WSF4 (Pca21): calculated and measured properties

### Volume
| source | value | notes |
|---|---|---|
| r2SCAN+rVV10 | 17.25 Å³/atom | calculated |
| r2SCAN+U+rVV10 | 17.28 Å³/atom | calculated |
| lab | 18.40 Å³/atom | diffraction |